Calculations on In4NAsP2 (P3m1, no. 156) with DFT-HSE06 yield a theoretical band gap of 0.00 eV.
Calculations on Bi2TeO6 (Cmce) with N12-SX yield an onset of strong absorption (10 per μm) of 4.215 eV, a reflectance at 589 nm of 15.13 %, a refractive index at 589 nm of 2.273, an extinction coefficient at 589 nm of 0.000, a refractive index at 193 nm of 2.920 and an extinction coefficient at 193 nm of 1.170.
Calculations on Ti2CrN (R3m, no. 160) with DFT-r2SCAN yield a theoretical band gap of 0.00 eV.
Calculations on Sc2IrCu (Fm-3m) with DFT-PBEsol yield a volume of 16.3 Å³ per atom.
Calculations on Ta2Ru2Al (P4/mbm, no. 127) with DFT-r2SCAN yield a formation energy of -0.24 eV per atom.
With DFT-HSE06, we obtain for Co4PdNi (P-6m2) a formation energy of -0.17 eV per atom.
With DFT-HSE06, we obtain for Sc6WO12 (R-3, no. 148) (+1.2% biaxial strain in the (0001) plane) a lattice constant a of 9.367 Å, a lattice constant c of 8.664 Å, a density of 4.884 g/cm³, a mean distance to the nearest neighbour of 2.007 Å, a shortest distance from O to its first shell of neighbours of 1.920 Å and a longest distance from O to its first shell of neighbours of 2.240 Å. Experimentally, unstrained Sc6WO12 (R-3) has a = 9.21, c = 8.73 Å.
Calculations on Ag2SnSe2Te (Cmc2_1, no. 36) (at 1 GPa) with DFT-PBEsol yield a volume of 28.1 Å³ per atom.
Calculations on cadmium difluoride (Pnma, no. 62) (+3% biaxial strain in the (010) plane, other dimensions held) with DFT-PBEsol yield a theoretical band gap of 2.61 eV. Experiment gives unstrained CdF2 (Fm-3m) a band gap of 8.0 eV (approximate value).
Calculations on SrCa2WN4 (Pmn2_1, no. 31) with DFT-PBEsol yield an onset of strong absorption (10 per μm) of 3.341 eV and an extinction coefficient at 589 nm of 0.000.
Calculations on Hf2ZrSn2Se10 (P-3m1, no. 164) with PET-MAD-S 1.6+D3(BJ) (machine-learned potential) (remark: without LO-TO splitting) yield a highest zone-center phonon frequency of 266 cm⁻¹.
With PET-OMat-S (machine-learned potential), we obtain for AlB6As7 (R3, no. 146) a formation energy of 0.02 eV per atom.
With DFT-r2SCAN, we obtain for NiAs-type niobium(II) sulfide (P6_3/mmc, no. 194) (-2.25% uniaxial strain along [11-20]) a volume of 15.5 Å³ per atom. In the lab, unstrained NbS (P63/mmc) shows a volume of 15.42 Å³/atom (diffraction).
With mTASK, we obtain for tetragonal CaTiO3 (I4/mcm) (-2.25% uniaxial strain along [001], other dimensions held) (remark: doubtful) a mean electron effective mass of 0.80 electron masses.
Calculations on B11 TiAu (P4/nmm) (+0.8% uniaxial strain along [001]) with DFT (LDA) yield a volume of 16.1 Å³ per atom. Measurements on unstrained TiAu (Pm-3m) find a volume of 17.23 Å³/atom (diffraction).
With PET-OMat-S (machine-learned potential), we obtain for Cs2Na2NiPdSe4 (Pmm2, no. 25) (remark: without LO-TO splitting) a highest zone-center phonon frequency of 255 cm⁻¹.
Calculations on Ba2SrFe3O9 (P-3m1, no. 164) (+1.5% shear strain between [11-20] and [1-100]) with HISS (remark: doubtful: the cells may differ in a second way, such as a distortion that only some of them made, so their differences needn't come from the stated change) yield a largest spin moment on one atom of 3.769 μB.
With DFT-r2SCAN, we obtain for Hf3S2SeTe3 (R3) a reflectance at 589 nm of 47.06 %, a refractive index at 589 nm of 2.230, an extinction coefficient at 589 nm of 2.533, a refractive index at 193 nm of 1.752 and an extinction coefficient at 193 nm of 1.989.
Calculations on VAu2Ag6 (C2/m, no. 12) with DFT-r2SCAN (remark: not the ground state) yield a density of states within about 0.2 eV of the Fermi level of 0.404 states/eV per atom, a spin polarisation near the Fermi level of 24.80 % and a largest spin moment on one atom of 2.565 μB.
With TASK, we obtain for Mg2PbSnSe4 (P2/m, no. 10) (on the lattice of Mg2PbSnS4) a theoretical smallest direct gap of 1.143 eV.
With mBJ, we obtain for BaCa3Te4 (Cmmm) a theoretical band gap of 2.11 eV.
Calculations on Fe6Ga2N (Fm-3m, no. 225) with DFT-PBEsol yield a net magnetic moment of 1.02 μB per atom.
With PET-OMat-S (machine-learned potential), we obtain for Mg4STe3 (P3m1) (remark: without LO-TO splitting) a highest zone-center phonon frequency of 354 cm⁻¹.
With rev-vdW-DF2, we obtain for Hf3Se5Te (R3, no. 146) a volume of 25.9 Å³ per atom.
With r²SCAN+D3(BJ), we obtain for dipotassium monoxide (R-3m, no. 166) a volume of 22.4 Å³ per atom. In experiments on K2O (Fm-3m), the volume is 22.22 Å³/atom (diffraction).
Calculations on HfTiTa2Si4 (Pmmm) with DFT-HSE06 yield a formation energy of -0.40 eV per atom.
Calculations on Mn5FeCo4 (P4/mmm, no. 123) with DFT-r2SCAN (remark: doubtful) yield a lowest optical phonon at the zone centre (negative if imaginary) of 91.71 cm⁻¹.
With DFT-HSE06, we obtain for MoV2N (P4/nmm) a lowest optical phonon at the zone centre (negative if imaginary) of 91.19 cm⁻¹.
Calculations on Sc2Ni2Zn (Immm, no. 71) (-0.75% biaxial strain in the (010) plane) with DFT-r2SCAN yield a lattice constant a of 4.048 Å, a lattice constant b of 5.184 Å, a lattice constant c of 7.417 Å, a density of 5.819 g/cm³, a mean distance to the nearest neighbour of 2.479 Å and a shortest distance from Zn to its first shell of neighbours of 2.470 Å.
With LAK, we obtain for BaIrPtO6 (P312, no. 149) a largest spin moment on one atom of 1.491 μB.
With r²SCAN+D3(BJ)-ATM, we obtain for C14H14I2N2OZn (P-1, no. 2) a volume of 12.5 Å³ per atom.
With DFT-r2SCAN, we obtain for Ni6CuAu (P2/m) a volume of 11.7 Å³ per atom.